Compound	Symmetry	System	Theory	Result	experiment
tetragonal BaCa<sub>2</sub>LaNi	P4/mmm	-	DFT (r2SCAN)	unit-cell edge length a 5.912 Å; lattice parameter c 5.334 Å	-
trigonal GaAl<sub>5</sub>As<sub>4</sub>Sb<sub>2</sub>	P3m1	Pb<sub>Al</sub> (site 2 of 5), 1 out of 20	DFT (r2SCAN)	unit-cell edge length a 4.152 Å; lattice parameter c 20.45 Å; average distance from the dopant site to its 4 nearest neighbors 2.752 Å; atomic volume change ΔΩ/Ω<sub>0</sub> 1.770 %	-
triclinic In<sub>14</sub>Ga<sub>2</sub>GeP<sub>15</sub>	P1	-	DFT (r2SCAN)	unit-cell edge length a 8.227 Å; lattice parameter b 8.309 Å; lattice parameter c 13.80 Å	-
tetragonal La<sub>2</sub>NbO<sub>5</sub>	I4/m	-	DFT (r2SCAN)	unit-cell edge length a 8.995 Å; lattice parameter c 6.177 Å	-
tetragonal LaCu<sub>2</sub>Zn<sub>2</sub>	I4/mmm	-	DFT (r2SCAN)	unit-cell edge length a 4.095 Å; lattice parameter c 10.80 Å	-
trigonal HfTiSe<sub>3</sub>Te	P3m1	Bi<sub>Te</sub>, 1 out of 4	r2SCAN+D3(BJ)	unit-cell edge length a 3.664 Å; lattice parameter c 12.67 Å; average distance from the dopant site to its 3 nearest neighbors 3.063 Å; atomic volume change ΔΩ/Ω<sub>0</sub> -0.729 %	-
Ba2Al	I4/mmm	Zn substituting for Al, 1 in 9	DFT (r2SCAN)	unit-cell edge length a 4.242 Å; lattice parameter c 15.14 Å; average distance from the dopant site to its 8 nearest neighbors 3.525 Å; atomic volume change ΔΩ/Ω<sub>0</sub> -0.215 %	-
orthorhombic CrB<sub>4</sub>	Pnnm	-	DFT (r2SCAN)	unit-cell edge length a 4.705 Å; lattice parameter b 5.445 Å; lattice parameter c 2.845 Å; crystallographic density D<sub>x</sub> 4.338 g/cc; nearest-neighbor distance averaged over all atoms 1.787 Å; mean nearest-neighbour (NN) distance of chromium for a coordination number of 12 2.166 Å	a = 4.747, b = 5.48, c = 2.868 Å (single crystal, single-crystal X-ray diffraction, on the paper's own axes), density = 4.25 g/cm³ (orthorhombic)
monoclinic SrLa<sub>2</sub>SnO<sub>6</sub>	P2<sub>1</sub>/c	-	DFT (r2SCAN)	unit-cell edge length a 9.192 Å; lattice parameter b 5.665 Å; lattice parameter c 6.019 Å	-
delafossite YCuO<sub>2</sub>	R-3m	Si<sub>O</sub>, dopant: Si, 3.12%	hybrid DFT (HSE06)	unit-cell edge length a 3.539 Å; lattice parameter c 17.30 Å; mean nearest-neighbor distance d<sub>NN</sub> of the dopant site 2.031 Å; atomic volume change ΔΩ/Ω<sub>0</sub> 2.005 %	-
rhombohedral SnGeBi<sub>2</sub>Te<sub>5</sub>	R3m	S<sub>Te</sub> (next to 6 Bi), 1 out of 20	r2SCAN+rVV10	unit-cell edge length a 4.303 Å; lattice parameter c 54.79 Å; average distance from the dopant site to its 6 nearest neighbors 3.101 Å; atomic volume change ΔΩ/Ω<sub>0</sub> -1.409 %	-
tetragonal Ti<sub>4</sub>AgAl<sub>5</sub>	P4/mmm	-	DFT (r2SCAN)	unit-cell edge length a 2.837 Å; lattice parameter c 19.99 Å	-
tetragonal TaAs	I4<sub>1</sub>md	-	DFT (r2SCAN)	unit-cell edge length a 3.438 Å; lattice parameter c 11.74 Å	a = 3.435, c = 11.641 Å (body-centered tetragonal)
Mg2Cd2S3Te	P3m1	P substituting for Te, 1 in 4	DFT (r2SCAN)	unit-cell edge length a 4.162 Å; lattice parameter c 13.71 Å; average distance from the dopant site to its 4 nearest neighbors 2.498 Å; atomic volume change ΔΩ/Ω<sub>0</sub> -2.395 %	-
monoclinic Ge<sub>4</sub>SeTe<sub>3</sub>	Cm	-	DFT (r2SCAN)	unit-cell edge length a 12.02 Å; lattice parameter b 8.234 Å; lattice parameter c 4.373 Å	-
Sn4Ge3Si3	Imm2	-	DFT (r2SCAN)	unit-cell edge length a 4.197 Å; lattice parameter b 4.218 Å; lattice parameter c 29.90 Å	-